DFT results

crystal  space group  functional  result  experiment
CsRh<sub>5</sub>S<sub>8</sub>  C2/m  HSE  calculated band gap 1.39 eV  -
LiBr<sub>7</sub>  P-1  r2SCAN+rVV10  hole density of states mass 8.8 m_e; effective density of valence states at 300 K 6.5e+20 per cm³; distance to the next valence band 0.12 eV  -
NaMn(SO<sub>4</sub>)<sub>2</sub>  C2/m  r2SCAN+U shifted to the HSE06 gap  onset of direct absorption at 1 per μm 2.86 eV; calculated onset above band gap 0.10 eV; onset of direct absorption at 10 per μm 3.81 eV; direct absorption at 589 nm 0.00 per μm; efficiency of an ideal solar cell 0.5 μm thick by direct absorption 4.3 %  -
C<sub>10</sub>H<sub>8</sub>Br<sub>2</sub>N<sub>2</sub>Zn  P-1  r2SCAN+rVV10  volume 12.0 Å³/atom  volume = 12.84 Å³/atom (191 K, diffraction)
Na<sub>3</sub>Tl<sub>3</sub>CaCl<sub>8</sub>  R-3m  r2SCAN+rVV10 shifted to the HSE06 gap  refractive index at 589 nm (across c) 1.83; refractive index at 589 nm (along c) 1.89  -
Co<sub>5</sub>RhS<sub>8</sub>  F-43m  r2SCAN shifted to the HSE06 gap  refractive index at long wavelengths 5.20; electronic permittivity 27.1; refractive index at 589 nm 2.30; onset of direct absorption at 1 per μm 1.30 eV; calculated onset above band gap 0.58 eV; onset of direct absorption at 10 per μm 1.36 eV  -
CaPt<sub>4</sub>Si<sub>2</sub>  P4<sub>2</sub>/mnm  r²SCAN  electrons per atom (filled shells, Pt 5d) 9.1; band centre from the Fermi level (filled shells, Pt 5d) -4.00 eV; electrons per atom (filled shells, Si 3p) 2.9; band centre from the Fermi level (filled shells, Si 3p) -4.82 eV  -
NiIn<sub>2</sub>SnTe  P4/mmm  r2SCAN+rVV10  formation energy -0.17 eV/atom  -
KSbI<sub>4</sub>  C2/m  r2SCAN+SOC  r2SCAN gap with the coupling 1.44 eV  -
C18H15ClN4O2  P-1  r2SCAN+rVV10  electrons per atom (filled shells, N 2p) 3.3; band centre from the valence band top (filled shells, N 2p) -4.92 eV; electrons per atom (filled shells, Cl 3p) 5.7; band centre from the valence band top (filled shells, Cl 3p) -1.38 eV  -
PbS<sub>2</sub> (lead(IV) sulfide)  I4/mcm  r²SCAN  elastic constant (C11) 82.4 GPa; elastic constant (C12) 59.7 GPa; elastic constant (C13) 37.5 GPa; elastic constant (C33) 86.3 GPa; elastic constant (C44) 26.1 GPa; elastic constant (C66) 43.0 GPa  -
FrBiSe<sub>2</sub>  R-3m  r2SCAN+rVV10  volume 34.3 Å³/atom  -
MnNi2Ga2  P-3m1  r²SCAN  magnetic moment 0.80 μB/atom  -
Tl<sub>2</sub>PaPu<sub>2</sub>S<sub>6</sub>  C2/m  r2SCAN+rVV10  magnetic moment 0.00 μB/atom  -
Ca2YMg3  P4/mmm  r²SCAN  permittivity at 633 nm (ε1) -5.4; permittivity at 633 nm (ε2) 10  -
cubic cesium germanium bromide  -  r2SCAN+rVV10  nearest neighbours (Ge–Br) 2.75 Å; nearest neighbours (Cs–Br) 3.88 Å  -